Crystal	Space group	Case	Functional	Average volume per atom [A^3/atom]	measured
Ti-Cr-Mn compound TiCr2Mn	F-43m, #216	-	LAK	12.6	-
Cs2RbTlCl4 (cesium rubidium thallium chloride)	I4/mmm, #139	+2% [001] uniaxial strain	DFT (r2SCAN)	39.6	-
Be2Zn3CdSe2S2Te2	P1, #1	-	DFT (PBEsol)	21.8	-
MgCuP	P-62m	-	DFT (LDA)	14.3	-
CdHg3SeTe3	R3m, #160	-	DFT (r2SCAN)	33.9	-
γ''-NbNi3	-	+2% [001] uniaxial strain	DFT (PBEsol)	12.0	unstrained NbNi3 (I4/mmm): volume = 12.14 Å³/atom (diffraction)
HfTiO4	P21/m	-	PET-MAD-S 1.6 (machine-learned potential)	18.0	-
Y-Zr-Ir-Al compound YZrIr2Al	I-4m2, #119	-	DFT (r2SCAN)	19.9	-
B4N2PAs	P3m1, #156	-	DFT (PBEsol)	9.1	-
Pt2B (platinum boride)	Pnnm, #58	-	optB88-vdW	13.4	-
BaVAsO6	P312, #149	-	MS1	14.0	-
Ir-Cd compound IrCd2	Fm-3m, #225	-	DFT (LDA)	20.1	-